Computed values

| Formula | Space group | Case | Functional | Volume per atom [Å³/atom] | experimental value |
|---|---|---|---|---|---|
| boron orthophosphate (BPO$_{4}$) | I222 | uniaxial strain ∥ [100]: -1.5% | PBE+D3(BJ) | 11.6 | unstrained BPO4 (P3121): volume 9.48 Å³/atom (diffraction) |
| In3AlNAs3 | P3m1 | - | PET-MAD-S 1.6 (machine-learned potential) | 23.4 | - |
| AlBN2 | P3m1 | -1.5% biaxial strain in the (0001) plane | PET-OMAD-S (machine-learned potential) | 8.0 | - |
| TaWMo$_{2}$Si$_{8}$ | I$\bar{4}$m2 | - | PET-OMAD-S (machine-learned potential) | 13.6 | - |
| Ga$_{4}$N$_{3}$As | P3m1 | - | DFT-PBE | 14.3 | - |
| Ti6AlSiC4 | P-6m2 | - | revPBE | 12.6 | - |
| hP12-tungsten diboride | - | -1.6% isotropic strain within the (10$\bar{1}$0) plane | DFT-PBE | 9.0 | unstrained WB2 (P63/mmc): volume 8.91 Å³/atom (diffraction) |
| high quartz (silicon dioxide) | - | - | Tersoff (force field) | 14.3 | volume 13.23 Å³/atom (diffraction) |
| CuAu-I ordered GaInAs2 | P-4m2 | at 1.5 GPa | PET-MAD-S 1.6+D3(BJ) (machine-learned potential) | 24.6 | - |
| sphalerite-type cadmium(II) telluride | - | uniaxial strain ∥ [111]: -3% | PET-MAD-S 1.6 (machine-learned potential) | 34.8 | unstrained CdTe (F-43m): volume 34.01 Å³/atom (diffraction) |
| HfNbNO3 | P21 | -0.5% biaxial strain in the (001) plane | DFT-r2SCAN | 11.1 | - |
| fcc gold | - | - | PET-OMat-S (machine-learned potential) | 17.9 | volume 16.88 Å³/atom (293 K, diffraction) |
| ZrTiS$_{4}$ | P$\bar{3}$m1 | -2.4% isotropic strain within the (0001) plane | MACE-MPA-0+D3(BJ) (machine-learned potential) | 19.9 | - |
| AgCu2Al3 | Fmm2 | - | EAM (force field) | 15.8 | - |
| TiTa$_{2}$V$_{5}$C$_{4}$ | P3m1 | -3% isotropic strain within the (0001) plane | DFT-PBEsol | 11.1 | - |
| Ag$_{2}$PdO$_{2}$ | Immm | - | DFT-r2SCAN | 13.6 | volume 13.56 Å³/atom (diffraction) |
| BaHg2P2 | I4/mmm | - | PET-MAD-S 1.6 (machine-learned potential) | 26.4 | - |
| Ca$_{2}$LaMn$_{4}$O$_{8}$ | Amm2 | - | PBE+U | 14.3 | - |
| MgHg3Ge2Se8 | C2 | +1.6% biaxial strain in the (001) plane | DFT-PBE | 28.6 | - |
| KYO$_{2}$ | R$\bar{3}$m | - | MACE-MPA-0 (machine-learned potential) | 16.6 | - |
| WMoSSe$_{3}$ | P3m1 | -1.5% isotropic strain within the (0001) plane | GFN1-xTB (tight binding) | 18.3 | - |
| CsSnClI$_{2}$ | Pmmm | uniaxial strain ∥ [010]: -1% | revPBE | 46.7 | - |
| rock-salt PbTe | Fm-3m | - | PET-MAD-S 1.6 (machine-learned potential) | 35.1 | volume 33.90 Å³/atom (diffraction) |
| CdZn$_{2}$Te$_{3}$ | P6$_{3}$mc | - | PET-OMat-S (machine-learned potential) | 31.8 | - |